Computed values

With DFT (r2SCAN), we obtain for O6 Sr2 Te1 Zn1 (space group No. 14) a volume per atom of 12.6 Å³ per atom. With r2SCAN+rVV10, we obtain for Ge2 Te3 (space group No. 163) a volume per atom of 33.6 Å³ per atom. With DFT (r2SCAN), we obtain for Ca4 N4 Zr1 (space group No. 2) a volume per atom of 16.9 Å³ per atom. With DFT (r2SCAN), we obtain for ScSbSe (space group P4/nmm) a volume per atom of 24.4 Å³ per atom. Calculations on Ti6O2N (space group P-31m) with DFT (r2SCAN) yield a volume per atom of 12.1 Å³ per atom. Calculations on Cu1 Rh1 S4 Sn1 (space group No. 74) with r2SCAN+rVV10 yield a volume per atom of 18.4 Å³ per atom. With r2SCAN0, we obtain for Ba24 Ga1 O36 Sr11 (space group No. 6) a volume per atom of 19.7 Å³ per atom. Calculations on strontium zirconium trioxide (space group No. 62) with DFT (r2SCAN) yield a volume per atom of 13.9 Å³ per atom. In experiments on SrZrO3 (Pnma), the volume is 13.79 Å³/atom (diffraction). Calculations on Ga9 In2 Ru5 (space group No. 139) with DFT (r2SCAN) yield a volume per atom of 15.8 Å³ per atom. Calculations on Ni4Be3Ge (space group P4/mmm) with r2SCAN+rVV10 yield a volume per atom of 9.5 Å³ per atom. With r2SCAN+rVV10, we obtain for In1 Sc1 Te3 (space group No. 12) a volume per atom of 33.0 Å³ per atom. With DFT (r2SCAN), we obtain for Ge1 K2 O4 Zn1 (space group No. 29) a volume per atom of 15.2 Å³ per atom. Calculations on Ca1 Cu2 O2 (space group No. 141) with DFT (r2SCAN) yield a volume per atom of 13.1 Å³ per atom. With DFT (r2SCAN), we obtain for pyrochlore Sn2Ta2O7 a volume per atom of 13.7 Å³ per atom. When it is measured, the volume is 13.04 Å³/atom (diffraction). Calculations on Ca1 N2 Zr1 (space group No. 166) with DFT (r2SCAN) yield a volume per atom of 13.3 Å³ per atom. With DFT (r2SCAN), we obtain for ThCr2Si2-type SrCo2Si2 a volume per atom of 16.6 Å³ per atom. Calculations on orthorhombic LaYO3 (space group Pnma) with HSEsol yield a volume per atom of 14.8 Å³ per atom. Calculations on Bi2 Rh3 S2 (space group No. 12) with DFT (r2SCAN) yield a volume per atom of 20.1 Å³ per atom. With DFT (r2SCAN), we obtain for Al1 B1 Hf2 (space group No. 194) a volume per atom of 17.9 Å³ per atom. With DFT (r2SCAN), we obtain for B3 O9 Rb1 Zn4 (space group No. 13) a volume per atom of 12.8 Å³ per atom. In the lab, it shows a volume of 12.80 Å³/atom (diffraction). With r2SCAN+U, we obtain for Cr1 Li3 O6 V2 (space group No. 12) a volume per atom of 8.9 Å³ per atom. Calculations on olivine FePO4 (space group Pnma) with r2SCAN+U yield a volume per atom of 11.5 Å³ per atom. As measured, it has a volume of 11.32 Å³/atom (diffraction). Calculations on ZnGaPS (space group Pmm2) with HSE06+D3 yield a volume per atom of 19.6 Å³ per atom. Calculations on Li1 Mo4 W11 (space group No. 6) (spin-unpolarized) with DFT (r2SCAN) yield a volume per atom of 15.6 Å³ per atom. Calculations on TiFeSb (space group F-43m) (no spin) with DFT (r2SCAN) yield a volume per atom of 17.0 Å³ per atom. With DFT (r2SCAN), we obtain for Ba1 Mg3 Sn9 (space group No. 12) a volume per atom of 27.5 Å³ per atom. Calculations on α-MnAs (space group P63/mmc) with DFT (r2SCAN) yield a volume per atom of 17.3 Å³ per atom. Experiment gives MnAs (Pnma) a volume of 16.73 Å³/atom (diffraction). With hybrid DFT (HSE06), we obtain for rhombohedral barium carbodiimide a volume per atom of 20.3 Å³ per atom. With hybrid DFT (HSE06), we obtain for Ba11 O23 W4 (space group No. 1) a volume per atom of 17.2 Å³ per atom. With DFT (LDA), we obtain for Os1 Zr1 (space group No. 221) a volume per atom of 16.8 Å³ per atom. Measurements on Os1 Zr1 (Pm-3m) find a volume of 17.37 Å³/atom (diffraction). Calculations on Y7Cu16NbO32 (space group C2) with r2SCAN+U yield a volume per atom of 10.7 Å³ per atom. Calculations on ZrNiSi2 (space group Cmcm) with DFT (r2SCAN) yield a volume per atom of 14.5 Å³ per atom.